Calculations on triclinic Cu10MnPd(PO4)4 in P1 with DFT (r2SCAN) yield a calculated band gap of 0.40 eV.
With hybrid DFT (HSE06), we obtain for tetragonal LiAgAlBS4 in I-4 a calculated band gap of 3.36 eV.
Calculations on trigonal SnGe8 in P-3 with hybrid DFT (HSE06) yield a calculated band gap of 0.43 eV.
With hybrid DFT (HSE06), we obtain for MgC2O4 in P21/c a calculated band gap of 5.30 eV.
Calculations on orthorhombic SrSn2O3 in Pcca with hybrid DFT (HSE06) yield a calculated band gap of 2.76 eV.
With hybrid DFT (HSE06), we obtain for tetragonal BiFeBr4 in P4/nnc a calculated band gap of 3.00 eV.
Calculations on trigonal GeSi35C36 in P3m1 with hybrid DFT (HSE06) yield a calculated band gap of 1.07 eV.
With hybrid DFT (HSE06), we obtain for orthorhombic K4LiFeSi2O8 in Pca21 a calculated band gap of 3.90 eV.
With hybrid DFT (HSE06), we obtain for tetragonal silver aluminum sulfide (AgAlS2) in P-4m2 a calculated band gap of 2.73 eV. Measurements on AgAlS2 (I-42d) find a band gap of 3.19 eV (the energy of the direct band-edge exciton, at 300 K, by thermoreflectance spectroscopy, on a single crystal).
With hybrid DFT (HSE06), we obtain for rhombohedral HfAl8C7 in R-3m a calculated band gap of 0.00 eV.
With hybrid DFT (HSE06), we obtain for orthorhombic Rb6PtTe2 in Immm a calculated band gap of 2.80 eV.
With DD-r²SCANH with spin-orbit coupling, we obtain for HgBe2Se3 in C2221 a calculated band gap of 2.62 eV.
Calculations on cubic Cs6W2O9 in Fm-3m with r²SCANh yield a calculated band gap of 2.78 eV.
Calculations on orthorhombic Tm2InTe in Cmcm with r²SCAN+rVV10 (remark: 4f levels left out) yield a calculated band gap of 0.00 eV.
With hybrid DFT (HSE06), we obtain for hexagonal germanium nitride (Ge3N4) in P63/m a calculated band gap of 3.38 eV.
With hybrid DFT (HSE06), we obtain for tetragonal Cu8WMo3Te16 in P-4m2 a calculated band gap of 0.87 eV.
With r²SCAN+rVV10, we obtain for monoclinic ordered SnSe0.5S0.5 in P21/m a calculated band gap of 0.78 eV.
Calculations on α-PbO2-type SnO2 in Pbcn with DD-r²SCANH with spin-orbit coupling yield a calculated band gap of 4.20 eV. Measurements on SnO2 (Pbcn) find a band gap of 3.74 eV (film, optical transmission).
Calculations on cubic Zn3BeO4 in P-43m (spin-unpolarized) with r²SCAN+rVV10 yield a calculated band gap of 1.99 eV.
With DD-RSH-CAM with spin-orbit coupling, we obtain for monoclinic Li4Sr2YAlSiN6 in Cm a calculated band gap of 4.21 eV.
Calculations on cubic PaCoSn in F-43m with r²SCANh yield a calculated band gap of 0.62 eV.
Calculations on rock-salt MnO in Fm-3m with hybrid DFT (HSE06) yield a calculated band gap of 2.94 eV. Measurements on MnO (Fm-3m) find a band gap of 3.6 eV (298 K).
With hybrid DFT (HSE06), we obtain for orthorhombic Fe3Ge2O8 in Cmce a calculated band gap of 0.90 eV.
Calculations on rhombohedral SrHf2Ta2N5 in R-3m with DFT (r2SCAN) yield a calculated band gap of 0.00 eV.
Calculations on orthorhombic La2AlP3 in Pnma with hybrid DFT (HSE06) yield a calculated band gap of 0.22 eV.
Calculations on orthorhombic Na2ThIn2Pb3 in Imm2 with r²SCAN+rVV10 yield a calculated band gap of 0.00 eV.
Calculations on tetragonal Nb11W2InSe2 in P4/mmm with DFT (r2SCAN) yield a calculated band gap of 0.00 eV.
With hybrid DFT (HSE06), we obtain for monoclinic Pb3Sn3Se5S in Cm a calculated band gap of 1.08 eV.
Calculations on Co4Sc3GaCr4O16 in P2 with DFT (r2SCAN) yield a calculated band gap of 1.65 eV.
With hybrid DFT (HSE06), we obtain for orthorhombic perovskite lanthanum indate a calculated band gap of 4.31 eV.
Calculations on triclinic cupric oxide (CuO) in P-1 with r²SCAN+U+rVV10 yield a calculated band gap of 1.09 eV.
With DD-r²SCANH with spin-orbit coupling, we obtain for hexagonal TlAg3CdTiO6 in P-6c2 a calculated band gap of 2.25 eV.